First-principles data

r²SCAN run on SrGeO3 (strontium germanate) in #14 finished: volume = 14.8 Å3/atom; vs measured: SrGeO3 (C2/c): volume = 15.91 Å³/atom (293 K, diffraction)
r²SCAN run on GeZr2(20-21) in #189 finished: surface energy γ = 1.88 J/m²
HSE run on Lu2MgS4 thiospinel finished: calculated Eg = 2.88 eV
r2SCAN+rVV10 run on Cs3SnTe3(010) in #15 finished: surface energy γ = 0.26 J/m²
r²SCAN run on PrSi2 in I41/amd finished: average energy of a set of vacancies = 0.41 eV
r²SCAN run on Zr2Co3Ga in P63/mmc, (10-12) surface finished: hydrogen adsorption energy calculated with the r²SCAN functional = -0.84 eV, nitrogen adsorption energy calculated with the r²SCAN functional = -1.92 eV, hydrogen adsorption energy minus nitrogen adsorption energy with the r2SCAN meta-GGA functional = 1.08 eV
r²SCAN run on CaRu6P4 in P-6m2, (0001) surface finished: r2SCAN molecular adsorption energy of N2 = -1.56 eV
r²SCAN run on C4Nb3Ta2 in #12 finished: modulus of elasticity in shear = 172 GPa, Young's modulus (Y) = 426 GPa
a hybrid's calculation of manganese's light (HSE06 ΔSCF on r2SCAN+U's structure, scaled to measurement) run on Mg2(BO3)F in Pnma finished: Mn²⁺ photoluminescence (PL) energy = 1.772 eV
r²SCAN run on Al8Mn4Zr in #139 finished: r.m.s. velocity on the Fermi surface = 3.68 10⁵ m/s
r²SCAN run on OsRuZr2(331) in #225 finished: workfunction = 3.93 eV
the study of adsorption in HSE06 (starting from r2SCAN's structures) run on CaO2V(10-14) in #166 finished: ΔE_ads(H2O) at the HSE06 level = -0.64 eV, ΔE_ads(NH3) at the HSE06 level = -0.54 eV, HSE06 adsorption energy difference (H2O minus NH3) = -0.10 eV
r2SCAN+U run on Mo8O32SnZr7 in #82 finished: formation enthalpy = -2.78 eV atom⁻¹
r2SCAN+rVV10 run on cubic ruthenium tetroxide(211) finished: surface energy γ = 0.19 J/m²
an optimally tuned hybrid with spin-orbit coupling run on Al2Se2Te in #109 finished: calculated Eg = 3.98 eV
r²SCAN run on Ni4P2Sc in #136 finished: bulk modulus B = 194 GPa